{"compound": "Ni2 Pd1 Pt1", "space_group": "C2/m", "method": "DFT-PBEsol", "net magnetic moment μ [μB/atom]": 0.5}
{"compound": "Cd2 Hg1 Mg2 Te6 Zn1", "space_group": "C2", "system": "+0.5% (100) biaxial strain", "method": "PBE+D3(BJ)", "electron effective mass [m_e]": 0.07}
{"compound": "As3 Ga5 In1 P3", "space_group": "P3m1", "method": "DFT-PBE", "remark": "doubtful: it includes the strain energy of another functional's geometry", "formation energy [eV per atom]": -0.3}
{"compound": "B2 ScRu", "system": "+1.5% (001) biaxial strain", "method": "DFT (r2SCAN)", "remark": "without LO-TO splitting", "highest phonon wavenumber at q = 0 (without LO–TO splitting) [1/cm]": 210}
{"compound": "Ca2 F6 Pb1", "space_group": "P-3m1", "system": "+1% biaxial strain in (11-20), no Poisson relaxation", "method": "SevenNet-0 (machine-learned potential)", "ΔE vs. the undeformed cell [meV/atom]": 1.461, "⟨σ_∥⟩ (tension positive) [GPa]": 1.497}
{"compound": "Br1 Cl2 Na3", "space_group": "P-6m2", "system": "-1.5% (0001) biaxial strain", "method": "DFT (r2SCAN)", "volume per atom [Å^3/atom]": 23}
{"compound": "AsI3", "space_group": "R-3", "method": "PBE+D3(BJ)", "volume per atom [Å^3/atom]": 36, "experiment": "volume = 40.19 Å³/atom (diffraction)"}
{"compound": "Ge1 Mg1 Tl1", "space_group": "P63mc", "method": "PET-MAD-S 1.6 (machine-learned potential)", "formation energy [eV per atom]": 0.1}
{"compound": "Ti3C2 MXene", "space_group": "P63/mmc", "method": "DFT-PBEsol", "volume per atom [Å^3/atom]": 12}
{"compound": "Mg2CdZnO4", "space_group": "Pm", "system": "+1% biaxial strain in the (001) plane", "method": "DFT-PBEsol", "lattice parameter along the a axis [Å]": 5.380, "unit-cell edge length b [Å]": 3.358, "c [Å]": 5.754, "ρ [g cm⁻³]": 4.640, "average distance from each atom to its closest neighbor [Å]": 1.998, "shortest bond length from Mg to its first coordination sphere [Å]": 1.936}
{"compound": "In1 N2 Y1", "space_group": "P4/mmm", "method": "PBE+D2", "formation energy [eV per atom]": -0.8}
{"compound": "CuAlO2", "space_group": "Pna21", "system": "+1% biaxial strain in the (010) plane", "method": "DFT-PBEsol", "lattice parameter along the a axis [Å]": 5.262, "unit-cell edge length b [Å]": 6.260, "c [Å]": 5.349, "ρ [g cm⁻³]": 4.619, "average distance from each atom to its closest neighbor [Å]": 1.823, "shortest bond length from Al to its first coordination sphere [Å]": 1.774, "experiment": "unstrained CuAlO2 (delafossite, R-3m): density = 5.06 g/cm³"}
{"compound": "K3Cl2Br", "space_group": "P-3m1", "system": "+2% biaxial strain in the (0001) plane", "method": "CHGNet 0.3.0 (machine-learned potential)", "remark": "without LO-TO splitting", "highest phonon wavenumber at q = 0 (without LO–TO splitting) [1/cm]": 110}
{"compound": "TiHfCN", "space_group": "Cm", "method": "DFT-PBEsol", "volume per atom [Å^3/atom]": 11}
{"compound": "AuCuSn8", "space_group": "C222", "method": "SevenNet-l3i5 (machine-learned potential)", "modulus of rigidity (Hill average) [GPa]": 8.17, "E_VRH [GPa]": 23.19}
{"compound": "half-Heusler NiMnSb", "method": "DFT-PBE", "electronic density of states near the Fermi level (within about 0.2 eV) [states/eV per atom]": 0.241, "Fermi-surface average of v_F [10⁵ m/s]": 8.182, "spin polarization around the Fermi energy [%]": 94.33, "highest spin magnetic moment among all atomic sites [Bohr magnetons]": 3.631, "experiment": "ordered moment = 3.85 μB (half-Heusler, for Mn, spin moment only, XMCD sum rules)"}
{"compound": "Cs1 Ge1 H6 K1 O6", "space_group": "R3", "method": "DFT (r2SCAN)", "volume per atom [Å^3/atom]": 11}
{"compound": "α-diniobium carbide", "space_group": "Pnma", "system": "ε_[010] = -1.6%, uniaxial", "method": "MACE-MPA-0 (machine-learned potential)", "ΔE vs. the undeformed cell [meV/atom]": 2.661, "longitudinal stress in uniaxial tension (+) or compression (−) [GPa]": -3.850}
{"compound": "YSc3O6", "space_group": "R3", "method": "MACE-MPA-0 (machine-learned potential)", "formation energy [eV per atom]": -3.7}
{"compound": "MgCd3Zn3Se7", "space_group": "R3m", "method": "DFT-PBEsol", "formation energy [eV per atom]": -0.7}
{"compound": "yttrium orthoaluminate (YAlO3)", "space_group": "R32", "method": "DFT-PBEsol", "formation energy [eV per atom]": -3.2, "experiment": "YAlO3 (perovskite, Pnma): formation enthalpy = -1813.4 kJ/mol (298 K)"}
{"compound": "GeSi7C8", "space_group": "P3m1", "system": "-1% uniaxial strain along [0001]", "method": "rVV10", "electron effective mass [m_e]": 0.37}
{"compound": "Ba2 O6 Sn1 Zr1", "space_group": "P4/mmm", "method": "MACE-MPA-0 (machine-learned potential)", "modulus of rigidity (Hill average) [GPa]": 82.25, "E_VRH [GPa]": 206.5, "ν_H": 0.255, "longitudinal sound speed in the polycrystalline material [km s⁻¹]": 6.251, "polycrystalline shear wave velocity [km s⁻¹]": 3.583, "θ_D from the mean sound velocity [K]": 480.0}
{"compound": "Nb1 O6 Sr2 Ti1", "space_group": "Fm-3m", "system": "ε_[110] = +1.5%, uniaxial", "method": "DFT-PBEsol", "volume per atom [Å^3/atom]": 12}
{"compound": "SiGe5N8", "space_group": "I-4", "system": "+1.5% biaxial strain in the (001) plane", "method": "PET-MAD-S 1.6 (machine-learned potential)", "ΔE vs. the undeformed cell [meV/atom]": 4.446, "⟨σ_∥⟩ (tension positive) [GPa]": 4.354}
{"compound": "Ge2 O8 Si1 Sn1", "space_group": "Cmm2", "method": "DFT-PBE", "remark": "doubtful: it includes the strain energy of another functional's geometry", "formation energy [eV per atom]": -1.8}
{"compound": "rubidium aluminate (RbAlO2)", "space_group": "Fd-3m", "system": "-1.6% (111) biaxial strain", "method": "DFT-PBEsol", "lattice parameter along the a axis [Å]": 8.013, "ρ [g cm⁻³]": 3.732, "average distance from each atom to its closest neighbor [Å]": 2.125, "shortest bond length from Al to its first coordination sphere [Å]": 1.730, "longest Al–neighbour distance in the first coordination sphere [Å]": 1.749, "strain perpendicular to the (111) plane [%]": 0.856, "experiment": "unstrained RbAlO2 (Fd-3m): a = 7.91 Å (diffraction)"}
{"compound": "Nb3WSi8", "space_group": "Immm", "method": "MACE-MPA-0 (machine-learned potential)", "formation energy [eV per atom]": -0.4}
{"compound": "Rh1 Ru5", "space_group": "P-3m1", "system": "-2.4% (0001) biaxial strain", "method": "DFT-PBE", "volume per atom [Å^3/atom]": 13}
{"compound": "HfNbCN", "space_group": "P21/m", "method": "r2SCAN+D3(BJ)", "volume per atom [Å^3/atom]": 11}
{"compound": "B2 Co3 Gd1", "space_group": "P6/mmm", "system": "ε_[0001] = -3%, uniaxial", "method": "DFT-PBEsol", "net magnetic moment μ [μB/atom]": 1.2, "experiment": "B2 Co3 Gd1 (P6/mmm): net moment = 1.09 μB/atom (extrapolated to 0 K and infinite field, at 4.2 K, by magnetometry, on a polycrystal)"}
{"compound": "As2 F1 Ga1 Hf1", "space_group": "P-6m2", "method": "DFT-PBEsol", "formation energy [eV per atom]": -0.9}